Calculated properties

- ordered MoSe1.5Te0.5 (P3m1): PBE+D3(BJ) a-axis lattice constant 3.331 angstrom, unit-cell parameter c 12.96 angstrom, crystal density 7.416 g/cc, mean NN distance 2.562 angstrom, shortest center-to-vertex distance in the Mo coordination polyhedron 2.528 angstrom, first-shell Mo bond distance (max.) 2.703 angstrom
- Al2 Ga3 N6 Sc1 (P3m1), at 2 GPa: DFT-PBE a-axis lattice constant 3.217 angstrom, unit-cell parameter c 15.67 angstrom, crystal density 4.636 g/cc, mean NN distance 1.943 angstrom, shortest center-to-vertex distance in the Ga coordination polyhedron 1.957 angstrom, first-shell Ga bond distance (max.) 1.982 angstrom
- Ge1 Hf2 O8 Ti1 (P2): DFT-r2SCAN a-axis lattice constant 5.428 angstrom, length of lattice vector b 5.445 angstrom, unit-cell parameter c 5.691 angstrom, crystal density 6.774 g/cc, mean NN distance 1.928 angstrom, angle β between the conventional lattice vectors a and c 118.1 °
- Sr2HfSnO6 (I4/m), +1.5% biaxial strain in the (001) plane: DFT-PBEsol a-axis lattice constant 5.784 angstrom, unit-cell parameter c 8.151 angstrom, crystal density 6.924 g/cc, mean NN distance 2.171 angstrom, shortest center-to-vertex distance in the Hf coordination polyhedron 2.038 angstrom, first-shell Hf bond distance (max.) 2.078 angstrom
- β-SbO2 (C2/c): DFT-r2SCAN a-axis lattice constant 12.10 angstrom, length of lattice vector b 4.865 angstrom, unit-cell parameter c 5.397 angstrom, crystal density 6.636 g/cc, mean NN distance 1.997 angstrom, angle β between the conventional lattice vectors a and c 104.3 °; vs experimental value: a = 12.057, b = 4.835, c = 5.384 Å (single crystal, single-crystal X-ray diffraction, on the paper's own axes); SbO2 (cervantite, Pna21): density = 6.5 g/cm³
- B1 N2 Sc1 (Cm): DFT-PBE a-axis lattice constant 14.90 angstrom, length of lattice vector b 2.877 angstrom, unit-cell parameter c 5.775 angstrom, crystal density 3.553 g/cc, mean NN distance 1.714 angstrom, angle β between the conventional lattice vectors a and c 108.4 °
- ordered AlP0.5As0.5 (P3m1): DFT (LDA) a-axis lattice constant 3.911 angstrom, unit-cell parameter c 19.15 angstrom, crystal density 3.139 g/cc, mean NN distance 2.381 angstrom, shortest interatomic distance involving Al 2.354 angstrom
- IrV3O6 (R3m), +3% biaxial strain in the (0001) plane: DFT-PBE a-axis lattice constant 6.259 angstrom, unit-cell parameter c 18.49 angstrom, crystal density 3.503 g/cc, mean NN distance 1.789 angstrom, shortest center-to-vertex distance in the O coordination polyhedron 1.722 angstrom, first-shell O bond distance (max.) 1.875 angstrom
- CuBS2 (I-42d), -0.5% biaxial strain in the (001) plane: DFT-PBEsol a-axis lattice constant 4.913 angstrom, unit-cell parameter c 9.063 angstrom, crystal density 4.204 g/cc, mean NN distance 2.010 angstrom, shortest center-to-vertex distance in the S coordination polyhedron 1.936 angstrom, first-shell S bond distance (max.) 1.936 angstrom; vs experimental value: unstrained CuBS2 (I-42d): a = 5.044, c = 8.947 Å (powder X-ray diffraction)
- B8 Cr1 Mo1 (C2/m): DFT-PBE a-axis lattice constant 7.464 angstrom, length of lattice vector b 2.912 angstrom, unit-cell parameter c 7.441 angstrom, crystal density 4.865 g/cc, mean NN distance 1.832 angstrom, angle β between the conventional lattice vectors a and c 98.29 °
- Al2 As3 In1 (P3m1), +2.4% uniaxial strain along [0001]: DFT-PBEsol a-axis lattice constant 4.091 angstrom, unit-cell parameter c 10.32 angstrom, crystal density 4.369 g/cc, mean NN distance 2.505 angstrom, shortest center-to-vertex distance in the In coordination polyhedron 2.585 angstrom, first-shell In bond distance (max.) 2.664 angstrom
- CsPbBr2I (P4/mmm), -1.6% uniaxial strain along [110]: DFT-PBEsol a-axis lattice constant 5.867 angstrom, unit-cell parameter c 6.286 angstrom, crystal density 4.812 g/cc, mean NN distance 3.207 angstrom, shortest center-to-vertex distance in the I coordination polyhedron 3.143 angstrom, first-shell I bond distance (max.) 3.143 angstrom